First-principles data

GGA-PBE predicts that WO2 (No. 205) has a calculated band-gap energy of 0.00 eV. PW91 gives a two-dimensional structure of Bi2InSbTe6 (isotropic in-plane strain of +0.5%) a calculated band-gap energy of 0.38 eV. WC gives B2 FeCo (No. 221) a calculated band-gap energy of 0.00 eV. When FeCo (phase not stated) is measured, the band gap is 0 eV (metallic, no gap). GGA-PBEsol gives hcp Ni (-1.6% [1-100] uniaxial strain) a calculated band-gap energy of 0.00 eV. In the lab, unstrained Ni (Fm-3m) shows a band gap of 0 eV (a metal, no gap). HSE06 predicts that h-BN (P63/mmc) has a calculated band-gap energy of 4.79 eV. As measured, it has a band gap of 6.4 eV (hexagonal, approximate). PBE0@PBE gives rhombohedral Ba2BiTaO6 (under biaxial strain of +3% in the (10-10) plane, other dimensions fixed) a calculated band-gap energy of 4.40 eV. Experimentally, Ba2BiTaO6 (R-3) has a band gap of 3.2 eV (film, 40 nm, optical absorption). GGA-PBE predicts that W2S3Se (No. 156) has a calculated band-gap energy of 0.83 eV. r²SCAN predicts that Mg5ZnO6 (No. 157) (under biaxial strain of +3% in the (10-10) plane, other dimensions fixed) has a calculated band-gap energy of 3.42 eV.